Simulation summary

[DFT-r2SCAN] monoclinic Tl2HSBr (No. 11), -1% uniaxial strain along [100]: minimum optical phonon frequency ω_min at the Γ point (imaginary modes negative) = 23.43 cm^-1, average ε∞ = 5.662, n∞ (orientational average) = 2.379
[PET-OMat-S (machine-learned potential)] orthorhombic BeHgCd2S4 (No. 25): minimum optical phonon frequency ω_min at the Γ point (imaginary modes negative) = 32.03 cm^-1
[MACE-MPA-0 (machine-learned potential)] triclinic Ga3AlIn2As6 (No. 1): volume per atom = 26 Å³/atom
[HLE16] monoclinic GaAuSe2O8 (No. 12): average ε∞ = 2.909, n∞ (orientational average) = 1.706
[DFT-PBEsol] tetragonal CdRu3SiGe (No. 139): mass density = 10.23 g/cm3, average nearest-neighbor distance = 2.547 Å, unit-cell edge length a = 4.194 Å, unit-cell parameter c = 19.05 Å, average Cd-site bond length (14 nearest neighbors) = 2.937 Å
[r2SCAN+SOC] tetragonal AuAgIr2Y4C2 (No. 139): volume per atom = 19 Å³/atom
[DFT-PBEsol] Ta2NbTiN4 (Pmm2), on the lattice of Ta2NbVN4: electron-phonon resistivity at 300 K = 23 μΩ-cm
[DFT-r2SCAN] monoclinic Ca6SeSTe4 (No. 12): average Ca-site bond length (6 nearest neighbors) = 3.099 Å
[DFT-HSE06] tetragonal BiGa2AgTe2 (No. 119): computed band gap = 0.0 eV
[DFT-HSE06] monoclinic Fe2InCu3S6 (No. 5) (remark: not the ground state; doubtful: it includes the strain energy of another functional's geometry): ΔEf = -0.5 eV per atom
[PET-OMAD-S (machine-learned potential)] WPd3 (I4/mmm): ΔEf = -0.1 eV per atom
[PET-OMat-S (machine-learned potential)] Ga3AlAsBi3 (Pmm2): volume per atom = 31 Å³/atom
[DFT-PBEsol] rhombohedral SnY2Se (No. 166): ΔEf = -1.3 eV per atom
[DFT (LDA)] trigonal ZnPbBe2Te4 (No. 156): hole conductivity effective mass (directional harmonic mean) = 0.415 m₀
[MACE-MPA-0 (machine-learned potential)] monoclinic Cu2Pt2AsPS4 (No. 8), at 4 GPa: minimum optical phonon frequency ω_min at the Γ point (imaginary modes negative) = 78.41 cm^-1
[DFT (LDA)] monoclinic ordered CsNa1.5Li0.5As0.5P0.5 (No. 6): volume per atom = 29 Å³/atom
[optB86b-vdW] monoclinic PbSn2GeSe2Te2 (No. 6): ΔEf = -0.3 eV per atom
[DFT-PBEsol] hexagonal Ga3NiPt2Y3 (No. 189): volume per atom = 19 Å³/atom
[PET-OMAD-S (machine-learned potential)] InGaAlP3 (P3m1), +1% biaxial strain in the (0001) plane: lattice thermal conductivity (κxx + κyy + κzz)/3 at room temperature = 29.64 W/(m·K), basal-plane (⊥ c) lattice thermal conductivity at room temperature = 34.14 W/(m·K), lattice contribution to the c-axis thermal conductivity at room temperature = 20.63 W/(m·K), direction-averaged lattice contribution to the thermal conductivity at room temperature with every element isotopically pure = 30.05 W/(m·K)
[HSE06+D3(BJ)] monoclinic Ta2O5 (No. 12): volume per atom = 14 Å³/atom [experiment: Ta2O5 (Pmmm): volume = 12.73 Å³/atom (diffraction)]
[DFT (LDA)] trigonal TaHf2Se4Te2 (No. 156): near-Fermi-level density of states (DOS, window half-width ≈ 0.2 eV) = 0.382 states/eV per atom
[PBEsol on HSE06 bands with spin–orbit coupling] cubic AuNa3O (No. 221), +2% biaxial strain in the (001) plane: one-third of the trace of the electron mobility tensor at room temperature = 125.9 cm² V⁻¹ s⁻¹, average electron mobility in the strained plane at room temperature = 132.9 cm² V⁻¹ s⁻¹, electron mobility perpendicular to the strained plane at room temperature = 111.9 cm² V⁻¹ s⁻¹
[DFT-HSE06] wolframite-type TaScO4, +1.5% biaxial strain in the (010) plane, other dimensions held: computed Eg^dir = 5.635 eV, total energy per atom referenced to zero strain = 7.482 meV/atom, average of the two in-plane principal stresses (tension taken as positive) = 6.687 GPa
[rev-vdW-DF2] Mg2Y6Ga3Si (I4mm), -2.4% biaxial strain in the (001) plane, other dimensions held: computed band gap = 0.0 eV
[PET-MAD-S 1.6 (machine-learned potential)] orthorhombic In3Zn3Co3Zr2Hf (No. 44), +1.5% biaxial strain in the (001) plane: volume per atom = 16 Å³/atom
[BLYP] Nb2MoZn (P4/mmm) (remark: without LO-TO splitting): ω_max(Γ) = 225 cm^-1
[DFT-r2SCAN] 2H-AlP, at 1 GPa: change in cell volume = -1.070 %
[WC] SrSn2S3 (P-3m1): hole conductivity effective mass (directional harmonic mean) = 0.230 m₀
[EAM (force field)] L12-ordered CuAu3: minimum optical phonon frequency ω_min at the Γ point (imaginary modes negative) = 82.80 cm^-1
[DFT-PBEsol] cubic Cu4RhCa (No. 216), on the lattice of CaAgCu4: near-Fermi-level density of states (DOS, window half-width ≈ 0.2 eV) = 0.425 states/eV per atom, direction-averaged Drude plasma frequency = 3.342 eV, ⟨ρλ⟩ (orientational average) = 16.52 10⁻¹⁶ Ω m²
[HSE06+BSE] ScAlO3 (Pmn21), on the lattice of GaAlO3: electron–hole binding energy of the lowest direct excitonic state = 1.223 eV, energy of the lowest optically active exciton = 3.848 eV, BSE refractive index at 589 nm = 1.766
[AM05] tetragonal AlMg2NaS4 (No. 121) (remark: doubtful): hole conductivity effective mass (directional harmonic mean) = 1.873 m₀